PET-OMat-S (machine-learned potential) predicts that PtNi3Ge2Si2 in Pm has a mean atomic volume of 14 Å^3/atom.
DFT-PBEsol gives Nb2CuAl in Pmmm (+2% biaxial strain in the (001) plane) a mean atomic volume of 16 Å^3/atom.
DFT-PBEsol predicts that LuYMg₈Rb₂Sb₈ in C2/m (-2% biaxial strain in the (001) plane) has a mean atomic volume of 28 Å^3/atom.
PET-OMAD-S+D3(BJ) (machine-learned potential) predicts that wurtzite zinc selenide in P6₃mc has a mean atomic volume of 22 Å^3/atom. When ZnSe (P63mc) is measured, the volume is 22.39 Å³/atom (diffraction).
DFT (LDA) predicts that B20 CoGe in P213 (at 2 GPa) has a mean atomic volume of 12 Å^3/atom.
PBE+D3(BJ) gives the hafnium zirconium sulfide HfZrS₄ in C2/m a mean atomic volume of 22 Å^3/atom.
DFT-PBE predicts that HfN in P63/mmc (-0.5% biaxial strain in the (0001) plane) has a mean atomic volume of 12 Å^3/atom. Experiment gives unstrained HfN (Fm-3m) a volume of 11.53 Å³/atom (diffraction).
SevenNet-l3i5 (machine-learned potential) predicts that BC2P in Pmm2 (remark: doubtful: it relaxed to a cell whose proportions differ from the given one's by over 8%) has a mean atomic volume of 8 Å^3/atom.